Computed values

HSE predicts that cubic perovskite calcium zirconate has a calculated band gap of 4.90 eV.
LDA predicts that Mg4CdZnO6 (No. 10) (at 8 GPa) (remark: doubtful: the cell isn't fully relaxed) has a volume of 9.5 Å³/atom.
r²SCAN predicts that L12 LaPb3 (biaxially strained by +1% in the (001) plane) has a density of states within about 0.2 eV of the Fermi level of 0.637 states/eV per atom, an energy relative to the unstrained cell of 0.784 meV/atom and a mean in-plane stress, positive in tension of 0.448 GPa.
EAM (force field) predicts that TiCo2Al (No. 123) (-4.5% strain applied along the [001] axis) (remark: doubtful: it relaxed to a cell whose proportions differ from the given one's by over 8%) has an energy relative to the unstrained cell of 5.885 meV/atom and a uniaxial stress, positive in tension of -3.407 GPa.
GGA-PBEsol gives B2NP (No. 160) a lattice constant a of 2.893 Å, a lattice constant c of 14.42 Å, a density of 3.176 g/cm³ and a mean distance to the nearest neighbour of 1.683 Å.
TPSS gives cubic perovskite SnHfO3 a hole mass (harmonic mean over directions) of 0.385 m_e.
HSE06@PBE gives a sheet of PbTe (lead telluride) an ionization energy of 4.60 eV.
LDA+U gives CuSe2O5 (copper diselenite) (No. 15) (biaxially strained by +1.5% in the (010) plane) (remark: not the ground state) a net magnetic moment of 0.00 μB/atom.
PBE+U gives Na5FeF8 (R-3m) a net magnetic moment of 0.36 μB/atom.
SevenNet-0 (machine-learned potential) gives rhombohedral germanium telluride a volume of 28.4 Å³/atom. In the lab, GeTe (Fm-3m) shows a volume of 27.16 Å³/atom (diffraction).
rev-vdW-DF2 predicts that β-SnSe (Cmcm) (+1.6% biaxial strain in the (010) plane) has a volume of 27.5 Å³/atom. In the lab, unstrained SnSe (Fm-3m) shows a volume of 27.27 Å³/atom (diffraction).
GGA-PBE gives D022 TiAl3 (I4/mmm) an elastic constant C33 of 215.2 GPa, an elastic constant C44 of 91.88 GPa, a Poisson's ratio (Hill average) of 0.178, a longitudinal speed of sound in a polycrystal of 8.138 km/s, a transverse speed of sound in a polycrystal of 5.095 km/s and an elastic Debye temperature of 664.1 K. In experiments on TiAl3 (I4/mmm), the C33 is 217.5 GPa (tetragonal, single crystal), the C44 is 92 GPa (tetragonal, single crystal), the Poisson's ratio is 0.18 and the Debye temperature is 681 K (single crystal, 295 K, from elastic constants, ultrasonic velocities).